{"formula": "Tl2Pb3In10Te19", "sg": "#5", "case": "temperature: 300", "xc": "Boltzmann equation in PET-MAD, on a structure that the potential relaxed and DFT didn't", "average lattice thermal conductivity at 300 K from the Boltzmann transport equation with a machine-learned potential [W m⁻¹ K⁻¹]": 0.26, "phonon thermal conductivity in the direction of highest conductivity at 300 K from Boltzmann transport calculations with an ML potential [W m⁻¹ K⁻¹]": 0.30, "smallest principal value of the MLIP-based BTE lattice thermal conductivity tensor at 300 K [W m⁻¹ K⁻¹]": 0.22, "κ_L,max/κ_L,min at 300 K (MLIP, BTE)": 1.37, "average isotopically pure lattice thermal conductivity at 300 K (BTE, machine-learning potential) [W m⁻¹ K⁻¹]": 0.26, "mean frequency-normalised phonon linewidth at 300 K from MLIP-based Boltzmann transport [%]": 2.58}
{"formula": "BeZrN2", "sg": "#122", "case": "temperature: 300", "xc": "Boltzmann equation in PET-MAD, on a structure that the potential relaxed and DFT didn't", "average lattice thermal conductivity at 300 K from the Boltzmann transport equation with a machine-learned potential [W m⁻¹ K⁻¹]": 5.95, "phonon thermal conductivity in the direction of highest conductivity at 300 K from Boltzmann transport calculations with an ML potential [W m⁻¹ K⁻¹]": 6.15, "smallest principal value of the MLIP-based BTE lattice thermal conductivity tensor at 300 K [W m⁻¹ K⁻¹]": 5.54, "κ_L,max/κ_L,min at 300 K (MLIP, BTE)": 1.11, "average isotopically pure lattice thermal conductivity at 300 K (BTE, machine-learning potential) [W m⁻¹ K⁻¹]": 6.01, "mean frequency-normalised phonon linewidth at 300 K from MLIP-based Boltzmann transport [%]": 2.20}
{"formula": "CuScS2", "sg": "#156", "case": "temperature: 300", "xc": "Boltzmann equation in PET-MAD, on a structure that the potential relaxed and DFT didn't", "average lattice thermal conductivity at 300 K from the Boltzmann transport equation with a machine-learned potential [W m⁻¹ K⁻¹]": 4.42, "phonon thermal conductivity in the direction of highest conductivity at 300 K from Boltzmann transport calculations with an ML potential [W m⁻¹ K⁻¹]": 4.77, "smallest principal value of the MLIP-based BTE lattice thermal conductivity tensor at 300 K [W m⁻¹ K⁻¹]": 3.71, "κ_L,max/κ_L,min at 300 K (MLIP, BTE)": 1.29, "average isotopically pure lattice thermal conductivity at 300 K (BTE, machine-learning potential) [W m⁻¹ K⁻¹]": 4.44, "mean frequency-normalised phonon linewidth at 300 K from MLIP-based Boltzmann transport [%]": 2.96}
{"formula": "Ga3AlN4", "sg": "I-42m", "case": "temperature: 300", "xc": "Boltzmann equation in PET-MAD, on a structure that the potential relaxed and DFT didn't", "average lattice thermal conductivity at 300 K from the Boltzmann transport equation with a machine-learned potential [W m⁻¹ K⁻¹]": 119.61, "phonon thermal conductivity in the direction of highest conductivity at 300 K from Boltzmann transport calculations with an ML potential [W m⁻¹ K⁻¹]": 121.76, "smallest principal value of the MLIP-based BTE lattice thermal conductivity tensor at 300 K [W m⁻¹ K⁻¹]": 115.30, "κ_L,max/κ_L,min at 300 K (MLIP, BTE)": 1.06, "average isotopically pure lattice thermal conductivity at 300 K (BTE, machine-learning potential) [W m⁻¹ K⁻¹]": 131.09, "mean frequency-normalised phonon linewidth at 300 K from MLIP-based Boltzmann transport [%]": 0.32}
{"formula": "InRhO3", "sg": "#161", "case": "temperature: 300", "xc": "Boltzmann equation in PET-MAD, on a structure that the potential relaxed and DFT didn't", "average lattice thermal conductivity at 300 K from the Boltzmann transport equation with a machine-learned potential [W m⁻¹ K⁻¹]": 24.49, "phonon thermal conductivity in the direction of highest conductivity at 300 K from Boltzmann transport calculations with an ML potential [W m⁻¹ K⁻¹]": 24.98, "smallest principal value of the MLIP-based BTE lattice thermal conductivity tensor at 300 K [W m⁻¹ K⁻¹]": 23.51, "κ_L,max/κ_L,min at 300 K (MLIP, BTE)": 1.06, "average isotopically pure lattice thermal conductivity at 300 K (BTE, machine-learning potential) [W m⁻¹ K⁻¹]": 24.52, "mean frequency-normalised phonon linewidth at 300 K from MLIP-based Boltzmann transport [%]": 0.86}
{"formula": "gadolinium borate", "sg": "#15", "case": "temperature: 300", "xc": "Boltzmann equation in PET-OMat, on a structure that the potential relaxed and DFT didn't", "average lattice thermal conductivity at 300 K from the Boltzmann transport equation with a machine-learned potential [W m⁻¹ K⁻¹]": 4.98, "phonon thermal conductivity in the direction of highest conductivity at 300 K from Boltzmann transport calculations with an ML potential [W m⁻¹ K⁻¹]": 5.72, "smallest principal value of the MLIP-based BTE lattice thermal conductivity tensor at 300 K [W m⁻¹ K⁻¹]": 4.49, "κ_L,max/κ_L,min at 300 K (MLIP, BTE)": 1.28, "average isotopically pure lattice thermal conductivity at 300 K (BTE, machine-learning potential) [W m⁻¹ K⁻¹]": 5.03, "mean frequency-normalised phonon linewidth at 300 K from MLIP-based Boltzmann transport [%]": 2.05}
{"formula": "CdZnTeS", "sg": "#160", "case": "temperature: 300", "xc": "Boltzmann equation in PET-MAD, on a structure that the potential relaxed and DFT didn't", "average lattice thermal conductivity at 300 K from the Boltzmann transport equation with a machine-learned potential [W m⁻¹ K⁻¹]": 10.47, "phonon thermal conductivity in the direction of highest conductivity at 300 K from Boltzmann transport calculations with an ML potential [W m⁻¹ K⁻¹]": 11.32, "smallest principal value of the MLIP-based BTE lattice thermal conductivity tensor at 300 K [W m⁻¹ K⁻¹]": 8.78, "κ_L,max/κ_L,min at 300 K (MLIP, BTE)": 1.29, "average isotopically pure lattice thermal conductivity at 300 K (BTE, machine-learning potential) [W m⁻¹ K⁻¹]": 10.87, "mean frequency-normalised phonon linewidth at 300 K from MLIP-based Boltzmann transport [%]": 1.21}
{"formula": "ZnGe5As2", "sg": "#115", "case": "temperature: 300", "xc": "Boltzmann equation in PET-MAD, on a structure that the potential relaxed and DFT didn't", "remark": "without scattering by electrons", "average lattice thermal conductivity at 300 K from the Boltzmann transport equation with a machine-learned potential [W m⁻¹ K⁻¹]": 27.84, "phonon thermal conductivity in the direction of highest conductivity at 300 K from Boltzmann transport calculations with an ML potential [W m⁻¹ K⁻¹]": 30.52, "smallest principal value of the MLIP-based BTE lattice thermal conductivity tensor at 300 K [W m⁻¹ K⁻¹]": 22.50, "κ_L,max/κ_L,min at 300 K (MLIP, BTE)": 1.36, "average isotopically pure lattice thermal conductivity at 300 K (BTE, machine-learning potential) [W m⁻¹ K⁻¹]": 29.70, "phonon thermal conductivity along a at 300 K from the BTE with MLIP force constants [W m⁻¹ K⁻¹]": 30.52}
{"formula": "CaAs2O6", "sg": "#193", "case": "temperature: 300", "xc": "Boltzmann equation in PET-MAD, on a structure that the potential relaxed and DFT didn't", "average lattice thermal conductivity at 300 K from the Boltzmann transport equation with a machine-learned potential [W m⁻¹ K⁻¹]": 19.22, "phonon thermal conductivity in the direction of highest conductivity at 300 K from Boltzmann transport calculations with an ML potential [W m⁻¹ K⁻¹]": 24.36, "smallest principal value of the MLIP-based BTE lattice thermal conductivity tensor at 300 K [W m⁻¹ K⁻¹]": 8.95, "κ_L,max/κ_L,min at 300 K (MLIP, BTE)": 2.72, "average isotopically pure lattice thermal conductivity at 300 K (BTE, machine-learning potential) [W m⁻¹ K⁻¹]": 19.36, "mean frequency-normalised phonon linewidth at 300 K from MLIP-based Boltzmann transport [%]": 0.81}
{"formula": "RbNd2AuO5", "sg": "#127", "case": "temperature: 300", "xc": "Boltzmann equation in PET-OMat, on a structure that the potential relaxed and DFT didn't", "average lattice thermal conductivity at 300 K from the Boltzmann transport equation with a machine-learned potential [W m⁻¹ K⁻¹]": 2.21, "phonon thermal conductivity in the direction of highest conductivity at 300 K from Boltzmann transport calculations with an ML potential [W m⁻¹ K⁻¹]": 2.96, "smallest principal value of the MLIP-based BTE lattice thermal conductivity tensor at 300 K [W m⁻¹ K⁻¹]": 1.83, "κ_L,max/κ_L,min at 300 K (MLIP, BTE)": 1.62, "average isotopically pure lattice thermal conductivity at 300 K (BTE, machine-learning potential) [W m⁻¹ K⁻¹]": 2.22, "mean frequency-normalised phonon linewidth at 300 K from MLIP-based Boltzmann transport [%]": 4.18}
{"formula": "BiInSe", "sg": "#62", "case": "temperature: 300", "xc": "Boltzmann equation in PET-MAD, on a structure that the potential relaxed and DFT didn't", "average lattice thermal conductivity at 300 K from the Boltzmann transport equation with a machine-learned potential [W m⁻¹ K⁻¹]": 2.53, "phonon thermal conductivity in the direction of highest conductivity at 300 K from Boltzmann transport calculations with an ML potential [W m⁻¹ K⁻¹]": 4.53, "smallest principal value of the MLIP-based BTE lattice thermal conductivity tensor at 300 K [W m⁻¹ K⁻¹]": 1.04, "κ_L,max/κ_L,min at 300 K (MLIP, BTE)": 4.35, "average isotopically pure lattice thermal conductivity at 300 K (BTE, machine-learning potential) [W m⁻¹ K⁻¹]": 2.54, "mean frequency-normalised phonon linewidth at 300 K from MLIP-based Boltzmann transport [%]": 1.10}
{"formula": "ZnSi2Se", "sg": "Pmn21", "case": "temperature: 300, grain: 20", "xc": "Boltzmann equation in PET-MAD, on a structure that the potential relaxed and DFT didn't", "average lattice thermal conductivity at 300 K from the Boltzmann transport equation with a machine-learned potential [W m⁻¹ K⁻¹]": 11.34, "phonon thermal conductivity in the direction of highest conductivity at 300 K from Boltzmann transport calculations with an ML potential [W m⁻¹ K⁻¹]": 16.08, "smallest principal value of the MLIP-based BTE lattice thermal conductivity tensor at 300 K [W m⁻¹ K⁻¹]": 8.20, "κ_L,max/κ_L,min at 300 K (MLIP, BTE)": 1.96, "average isotopically pure lattice thermal conductivity at 300 K (BTE, machine-learning potential) [W m⁻¹ K⁻¹]": 11.88, "mean frequency-normalised phonon linewidth at 300 K from MLIP-based Boltzmann transport [%]": 0.69}
{"formula": "YIn4GaN6", "sg": "#160", "case": "temperature: 300, grain: 50", "xc": "Boltzmann equation in PET-MAD, on a structure that the potential relaxed and DFT didn't", "average lattice thermal conductivity at 300 K from the Boltzmann transport equation with a machine-learned potential [W m⁻¹ K⁻¹]": 22.03, "phonon thermal conductivity in the direction of highest conductivity at 300 K from Boltzmann transport calculations with an ML potential [W m⁻¹ K⁻¹]": 23.11, "smallest principal value of the MLIP-based BTE lattice thermal conductivity tensor at 300 K [W m⁻¹ K⁻¹]": 21.50, "κ_L,max/κ_L,min at 300 K (MLIP, BTE)": 1.07, "average isotopically pure lattice thermal conductivity at 300 K (BTE, machine-learning potential) [W m⁻¹ K⁻¹]": 22.14, "mean frequency-normalised phonon linewidth at 300 K from MLIP-based Boltzmann transport [%]": 0.50}
{"formula": "Cs2PbGe", "sg": "#112", "case": "temperature: 300", "xc": "Boltzmann equation in PET-MAD, on a structure that the potential relaxed and DFT didn't", "average lattice thermal conductivity at 300 K from the Boltzmann transport equation with a machine-learned potential [W m⁻¹ K⁻¹]": 0.17, "phonon thermal conductivity in the direction of highest conductivity at 300 K from Boltzmann transport calculations with an ML potential [W m⁻¹ K⁻¹]": 0.18, "smallest principal value of the MLIP-based BTE lattice thermal conductivity tensor at 300 K [W m⁻¹ K⁻¹]": 0.15, "κ_L,max/κ_L,min at 300 K (MLIP, BTE)": 1.19, "average isotopically pure lattice thermal conductivity at 300 K (BTE, machine-learning potential) [W m⁻¹ K⁻¹]": 0.17, "mean frequency-normalised phonon linewidth at 300 K from MLIP-based Boltzmann transport [%]": 5.89}
{"formula": "MgTiB2O6", "sg": "#148", "case": "temperature: 300", "xc": "Boltzmann equation in PET-MAD, on a structure that the potential relaxed and DFT didn't", "average lattice thermal conductivity at 300 K from the Boltzmann transport equation with a machine-learned potential [W m⁻¹ K⁻¹]": 10.89, "phonon thermal conductivity in the direction of highest conductivity at 300 K from Boltzmann transport calculations with an ML potential [W m⁻¹ K⁻¹]": 12.13, "smallest principal value of the MLIP-based BTE lattice thermal conductivity tensor at 300 K [W m⁻¹ K⁻¹]": 8.39, "κ_L,max/κ_L,min at 300 K (MLIP, BTE)": 1.45, "average isotopically pure lattice thermal conductivity at 300 K (BTE, machine-learning potential) [W m⁻¹ K⁻¹]": 11.15, "mean frequency-normalised phonon linewidth at 300 K from MLIP-based Boltzmann transport [%]": 1.15}
{"formula": "Cu3NbS4", "sg": "P-43m", "case": "temperature: 300", "xc": "Boltzmann equation in PET-MAD, on a structure that the potential relaxed and DFT didn't", "average lattice thermal conductivity at 300 K from the Boltzmann transport equation with a machine-learned potential [W m⁻¹ K⁻¹]": 3.67, "phonon thermal conductivity in the direction of highest conductivity at 300 K from Boltzmann transport calculations with an ML potential [W m⁻¹ K⁻¹]": 3.67, "smallest principal value of the MLIP-based BTE lattice thermal conductivity tensor at 300 K [W m⁻¹ K⁻¹]": 3.67, "κ_L,max/κ_L,min at 300 K (MLIP, BTE)": 1.00, "average isotopically pure lattice thermal conductivity at 300 K (BTE, machine-learning potential) [W m⁻¹ K⁻¹]": 3.70, "mean frequency-normalised phonon linewidth at 300 K from MLIP-based Boltzmann transport [%]": 2.90, "measured": "thermal conductivity = 2.71 W/(m K) (polycrystal, 323 K, laser flash)"}
{"formula": "LiYF4", "sg": "I41/a", "case": "temperature: 300", "xc": "Boltzmann equation in PET-MAD, on a structure that the potential relaxed and DFT didn't", "average lattice thermal conductivity at 300 K from the Boltzmann transport equation with a machine-learned potential [W m⁻¹ K⁻¹]": 5.69, "phonon thermal conductivity in the direction of highest conductivity at 300 K from Boltzmann transport calculations with an ML potential [W m⁻¹ K⁻¹]": 6.53, "smallest principal value of the MLIP-based BTE lattice thermal conductivity tensor at 300 K [W m⁻¹ K⁻¹]": 5.27, "κ_L,max/κ_L,min at 300 K (MLIP, BTE)": 1.24, "average isotopically pure lattice thermal conductivity at 300 K (BTE, machine-learning potential) [W m⁻¹ K⁻¹]": 5.71, "mean frequency-normalised phonon linewidth at 300 K from MLIP-based Boltzmann transport [%]": 2.10, "measured": "thermal conductivity = 6 W/(m K) (laser rod material)"}
{"formula": "ScOH", "sg": "#216", "case": "temperature: 300", "xc": "Boltzmann equation in PET-MAD, on a structure that the potential relaxed and DFT didn't", "average lattice thermal conductivity at 300 K from the Boltzmann transport equation with a machine-learned potential [W m⁻¹ K⁻¹]": 21.26, "phonon thermal conductivity in the direction of highest conductivity at 300 K from Boltzmann transport calculations with an ML potential [W m⁻¹ K⁻¹]": 21.26, "smallest principal value of the MLIP-based BTE lattice thermal conductivity tensor at 300 K [W m⁻¹ K⁻¹]": 21.26, "κ_L,max/κ_L,min at 300 K (MLIP, BTE)": 1.00, "average isotopically pure lattice thermal conductivity at 300 K (BTE, machine-learning potential) [W m⁻¹ K⁻¹]": 21.28, "mean frequency-normalised phonon linewidth at 300 K from MLIP-based Boltzmann transport [%]": 1.26}
{"formula": "Cu3NbTeSe3", "sg": "R3m", "case": "temperature: 300", "xc": "Boltzmann equation in PET-MAD, on a structure that the potential relaxed and DFT didn't", "average lattice thermal conductivity at 300 K from the Boltzmann transport equation with a machine-learned potential [W m⁻¹ K⁻¹]": 1.86, "phonon thermal conductivity in the direction of highest conductivity at 300 K from Boltzmann transport calculations with an ML potential [W m⁻¹ K⁻¹]": 1.90, "smallest principal value of the MLIP-based BTE lattice thermal conductivity tensor at 300 K [W m⁻¹ K⁻¹]": 1.84, "κ_L,max/κ_L,min at 300 K (MLIP, BTE)": 1.04, "average isotopically pure lattice thermal conductivity at 300 K (BTE, machine-learning potential) [W m⁻¹ K⁻¹]": 1.87, "mean frequency-normalised phonon linewidth at 300 K from MLIP-based Boltzmann transport [%]": 4.65}
{"formula": "CdAlSbTe", "sg": "#160", "case": "temperature: 300", "xc": "Boltzmann equation in PET-MAD, on a structure that the potential relaxed and DFT didn't", "average lattice thermal conductivity at 300 K from the Boltzmann transport equation with a machine-learned potential [W m⁻¹ K⁻¹]": 8.34, "phonon thermal conductivity in the direction of highest conductivity at 300 K from Boltzmann transport calculations with an ML potential [W m⁻¹ K⁻¹]": 9.18, "smallest principal value of the MLIP-based BTE lattice thermal conductivity tensor at 300 K [W m⁻¹ K⁻¹]": 6.66, "κ_L,max/κ_L,min at 300 K (MLIP, BTE)": 1.38, "average isotopically pure lattice thermal conductivity at 300 K (BTE, machine-learning potential) [W m⁻¹ K⁻¹]": 8.50, "mean frequency-normalised phonon linewidth at 300 K from MLIP-based Boltzmann transport [%]": 0.90}
{"formula": "KPt2S3", "sg": "#166", "case": "temperature: 300", "xc": "Boltzmann equation in PET-MAD, on a structure that the potential relaxed and DFT didn't", "average lattice thermal conductivity at 300 K from the Boltzmann transport equation with a machine-learned potential [W m⁻¹ K⁻¹]": 2.92, "phonon thermal conductivity in the direction of highest conductivity at 300 K from Boltzmann transport calculations with an ML potential [W m⁻¹ K⁻¹]": 4.05, "smallest principal value of the MLIP-based BTE lattice thermal conductivity tensor at 300 K [W m⁻¹ K⁻¹]": 0.65, "κ_L,max/κ_L,min at 300 K (MLIP, BTE)": 6.21, "average isotopically pure lattice thermal conductivity at 300 K (BTE, machine-learning potential) [W m⁻¹ K⁻¹]": 2.94, "mean frequency-normalised phonon linewidth at 300 K from MLIP-based Boltzmann transport [%]": 1.64}
{"formula": "ordered BeSe0.5S0.5", "sg": "#115", "case": "temperature: 300", "xc": "Boltzmann equation in PET-MAD, on a structure that the potential relaxed and DFT didn't", "average lattice thermal conductivity at 300 K from the Boltzmann transport equation with a machine-learned potential [W m⁻¹ K⁻¹]": 83.23, "phonon thermal conductivity in the direction of highest conductivity at 300 K from Boltzmann transport calculations with an ML potential [W m⁻¹ K⁻¹]": 90.62, "smallest principal value of the MLIP-based BTE lattice thermal conductivity tensor at 300 K [W m⁻¹ K⁻¹]": 68.43, "κ_L,max/κ_L,min at 300 K (MLIP, BTE)": 1.32, "average isotopically pure lattice thermal conductivity at 300 K (BTE, machine-learning potential) [W m⁻¹ K⁻¹]": 111.73, "mean frequency-normalised phonon linewidth at 300 K from MLIP-based Boltzmann transport [%]": 0.24}
{"formula": "TaON", "sg": "P21/c", "case": "temperature: 300", "xc": "Boltzmann equation in PET-MAD, on a structure that the potential relaxed and DFT didn't", "average lattice thermal conductivity at 300 K from the Boltzmann transport equation with a machine-learned potential [W m⁻¹ K⁻¹]": 21.11, "phonon thermal conductivity in the direction of highest conductivity at 300 K from Boltzmann transport calculations with an ML potential [W m⁻¹ K⁻¹]": 22.10, "smallest principal value of the MLIP-based BTE lattice thermal conductivity tensor at 300 K [W m⁻¹ K⁻¹]": 19.82, "κ_L,max/κ_L,min at 300 K (MLIP, BTE)": 1.11, "average isotopically pure lattice thermal conductivity at 300 K (BTE, machine-learning potential) [W m⁻¹ K⁻¹]": 21.12, "mean frequency-normalised phonon linewidth at 300 K from MLIP-based Boltzmann transport [%]": 0.95}
{"formula": "CsTlZnSiTe4", "sg": "#15", "case": "temperature: 300", "xc": "Boltzmann equation in PET-MAD, on a structure that the potential relaxed and DFT didn't", "average lattice thermal conductivity at 300 K from the Boltzmann transport equation with a machine-learned potential [W m⁻¹ K⁻¹]": 0.22, "phonon thermal conductivity in the direction of highest conductivity at 300 K from Boltzmann transport calculations with an ML potential [W m⁻¹ K⁻¹]": 0.25, "smallest principal value of the MLIP-based BTE lattice thermal conductivity tensor at 300 K [W m⁻¹ K⁻¹]": 0.18, "κ_L,max/κ_L,min at 300 K (MLIP, BTE)": 1.36, "average isotopically pure lattice thermal conductivity at 300 K (BTE, machine-learning potential) [W m⁻¹ K⁻¹]": 0.22, "mean frequency-normalised phonon linewidth at 300 K from MLIP-based Boltzmann transport [%]": 5.61}